DFT results

At the DFT (PBEsol) level, MgCd3Se2Te2 (Amm2) shows a formation energy of -0.6 eV/atom.

As measured, SnS2 (P-3m1) has a formation enthalpy of -0.578 eV/atom (298 K). At the r2SCAN meta-GGA level, tin disulfide (Fd3̄m) shows a formation energy of -0.5 eV/atom.

In the lab, SrAl2O4 (P21) shows a formation enthalpy of -2325 kJ/mol (298 K, Barin's thermochemical tables). At the DFT-LDA level, strontium aluminate (Fd3̄m) (remark: doubtful: it includes the strain energy of another functional's geometry) shows a formation energy of -3.2 eV/atom.

According to r2SCAN meta-GGA, NaGaGeO₄ (I4̄) has a formation energy of -2.0 eV/atom.

According to r2SCAN+D3(BJ)-ATM, Na₂ThBr₅Cl (Cm) has a formation energy of -2.1 eV/atom.

According to r2SCAN meta-GGA, KAg₂RhF₆ (R3̄) has a formation energy of -1.8 eV/atom.

According to SevenNet-l3i5 (machine-learned potential), LiLaS2 (R-3m) has a formation energy of -1.8 eV/atom.

At the r2SCAN meta-GGA level, TiSi₃O₈ (Pmmm) shows a formation energy of -2.9 eV/atom.

According to r2SCAN meta-GGA, Ta3Nb3C4 (Amm2) has a formation energy of -0.3 eV/atom.

At the MS2 level, HfZr₂TiN₄ (Pmm2) shows a formation energy of -1.8 eV/atom.

According to DFT-LDA, RbAg2AuS2 (C2/m) (remark: doubtful: it includes the strain energy of another functional's geometry) has a formation energy of -0.4 eV/atom.

At the r2SCAN meta-GGA level, Sr₂MgAg (R3m) shows a formation energy of -0.1 eV/atom.

At the DFT (PBEsol) level, CaMgY₄O₈ (Amm2) shows a formation energy of -3.3 eV/atom.

According to DFT-LDA, Mg₂Al (P6₃/mmc) has a formation energy of 0.1 eV/atom.

According to DFT-LDA, IrCuGa₄ (I422) (remark: doubtful: it includes the strain energy of another functional's geometry) has a formation energy of -0.2 eV/atom.

At the r2SCAN+SOC level, YRhAuCd (Pmmm) shows a formation energy of -0.6 eV/atom.